HSE06@PBE gives hexagonal SeTeW (P-6m2) a calculated bandgap of 1.16 eV. r²SCAN predicts that monoclinic ordered SnS0.25Se0.75 (Pm) has a calculated bandgap of 0.92 eV. Experiment gives SnS0.25Se0.75 (alloy, Pnma) a band gap of 0.99 eV (77 K). GGA-PBE gives trigonal CoNiCu2 intermetallic (P3m1) a density of states within about 0.4 eV of the Fermi energy of 0.896 states/eV per atom, a DOS spin polarization near EF of -58.80 % and a largest on-site spin moment of 1.663 μB. GGA-PBEsol gives trigonal PbSSeSn (P3m1) (3/3 superlattice) a formation energy of -0.43 eV per atom. optB86b-vdW predicts that WMoS4 (P-6m2) (remark: doubtful: it includes the strain energy of another functional's geometry) has a formation energy of -1.02 eV per atom. PBE+rVV10L gives a 2D sheet of HfSeTe (bilayer, parallel stacking, Te over Se) a density of states within about 0.2 eV of the Fermi energy of 0.218 states/eV per atom. DFT-LDA predicts that a 2D sheet of molybdenum ditelluride has an IP of 5.09 eV. r²SCAN gives a 2D sheet of lead selenide (2L, θ = 180°, Pb atop Pb) a calculated bandgap of 0.49 eV. PBE+D3(BJ) gives W4Se7S (Cm) a V/N of 19.6 A^3/atom. PET-OMat-S (machine-learned potential) predicts that hexagonal ordered NiSb0.5As0.5 (P-6m2) has a modulus of rigidity (Hill average) of 37.25 GPa, a polycrystalline Young's modulus (Hill) of 101.0 GPa, a C11 of 158.5 GPa, a C12 of 89.16 GPa, a C13 of 94.99 GPa and a C33 of 173.9 GPa. DFT-LDA gives tetragonal zinc tin oxide (ZnSnO2) (P4mm) (1/1 superlattice) a V/N of 15.6 A^3/atom. vdW-DF predicts that a sheet of WSSe (two layers, parallel, Se over a hollow) (remark: doubtful) has an E_vac − E_CBM of 5.18 eV. HSE06@PBE predicts that a 2D sheet of molybdenum diselenide (two monolayers in the same orientation, selenium above selenium) has a calculated minimum vertical band gap of 2.041 eV. MS2 gives L10 PtFe (P4/mmm) a net spin moment of 1.68 Bohr magnetons per atom. Measurements on it find a net moment of 1.7 μB/atom. PBE+D3(BJ) predicts that a 2D sheet of gallium selenide has an E_vac − E_CBM of 3.78 eV. GGA-PBE gives orthorhombic ordered In0.25Ga0.25Al0.5N (P2221) (2/2 superlattice) a crystal density of 5.047 g/cm^3, a ⟨dNN⟩ of 1.952 Å, a cell length a of 4.605 Å, a length of lattice vector b of 9.143 Å, a lattice constant c of 4.603 Å and an average bond length from Ga to its 4 closest atoms of 2.003 Å.